Calculated properties

crystal & symmetry & case & method & remark & result & experiment \\
\hline
GeSi5N8 & Pm & -1.5% biaxial strain in the (100) plane & GGA-PBE & - & calculated band gap 4.17 eV & - \\
NbWMoSi6 & Fmm2, no. 42 & under biaxial strain of +2.4% in the (001) plane & r²SCAN & - & distance from Nb to its farthest first-shell neighbor 2.718 Å; strain perpendicular to the (001) plane -0.762 % & - \\
HfNb5N6 & C2/m & +1.5% uniaxial strain along [100], other dimensions held & SevenNet-0 (machine-learned potential) & - & energy difference ΔE with respect to the unstrained lattice 3.049 meV per atom; uniaxial stress (+ tensile, − compressive) 5.759 GPa & - \\
BaCaHf2O6 & Pmm2 & - & GGA-PBE & - & electron effective mass m* 0.65 m_e & - \\
fluorite cadmium(II) fluoride & - & (111)-plane biaxial strain: +2.4%, cell clamped out of plane & LDA & - & energy difference ΔE with respect to the unstrained lattice 10.17 meV per atom; average in-plane normal stress (+ tensile, − compressive) 5.736 GPa & - \\
InAlO3 & R3c, no. 161 & under biaxial strain of +1.5% in the (0001) plane & SevenNet-l3i5 (machine-learned potential) & - & volume per atom 10.8 Å³ per atom & - \\
rock-salt chromium mononitride & - & - & GGA-PBE & not the ground state; doubtful & volume per atom 8.9 Å³ per atom & volume = 8.92 Å³/atom (diffraction) \\
Sb2STe2 & R3m, no. 160 & at 6 GPa & r²SCAN+rVV10 & - & lowest ω_opt(Γ) (< 0 if imaginary) 57.98 cm-1 & - \\
lead scandium tantalate & Amm2, no. 38 & - & MACE-MPA-0 (machine-learned potential) & without LO-TO splitting & highest phonon wavenumber at q = 0 (without LO–TO splitting) 710 cm-1 & Pb2ScTaO6 (Fm-3m): highest zone-centre phonon = 830 cm⁻¹ (Raman scattering) \\
Ga2Al2N3As & Cm & - & LDA & - & calculated band gap 0.00 eV & - \\
BaSrHf2O6 & P4/nbm, no. 125 & - & GGA-PBE & - & mass density 7.831 g/cc; mean NN distance 2.216 Å; lattice parameter a 5.861 Å; cell parameter along the c axis 8.369 Å & - \\
CdZn3O4 & Amm2, no. 38 & - & GGA-PBEsol & - & lowest ω_opt(Γ) (< 0 if imaginary) 33.56 cm-1 & - \\
bismuth diselenide & P63/mmc, no. 194 & - & GGA-PBE & doubtful: it includes the strain energy of another functional's geometry & relative energy E_rel (reference: C2/m structure) 239.7 meV per atom & - \\
WReS4 & P-6m2, no. 187 & cell parameters taken from WReSe4 & rev-vdW-DF2 & - & density of electronic states g(E) within roughly 0.2 eV on either side of the Fermi level 0.445 states/eV per atom & - \\
tetratantalum hafnium pentacarbide & Immm, no. 71 & - & MACE-MPA-0 (machine-learned potential) & - & lowest ω_opt(Γ) (< 0 if imaginary) 92.53 cm-1 & - \\
orthorhombic perovskite YGaO3 & - & - & HSE03 & - & calculated min. direct gap 5.487 eV & - \\